{"formula": "TaZrHfS₆", "sg": "No. 8", "xc": "r2SCAN+D3(BJ)", "V/N [Å³/atom]": 21.3}
{"formula": "SnRh₄Sc₂Ge", "sg": "No. 129", "xc": "HSE", "V/N [Å³/atom]": 15.5}
{"formula": "Ga₂Rh", "sg": "No. 123", "xc": "r²SCAN", "V/N [Å³/atom]": 16.9}
{"formula": "magnesium nitride", "sg": "No. 164", "xc": "HSE", "V/N [Å³/atom]": 11.4}
{"formula": "B2 PdTi", "sg": "No. 221", "xc": "GGA-PBEsol", "V/N [Å³/atom]": 15.4, "observed": "volume = 16.08 Å³/atom (diffraction)"}
{"formula": "FeCs₂Se₂", "sg": "No. 72", "xc": "HISS", "V/N [Å³/atom]": 36.7}
{"formula": "Ni₄La₂P₃", "sg": "No. 119", "xc": "r²SCAN", "V/N [Å³/atom]": 16.3}
{"formula": "CaPb2Se3", "sg": "I4/mmm", "xc": "GGA-PBEsol", "V/N [Å³/atom]": 27.5}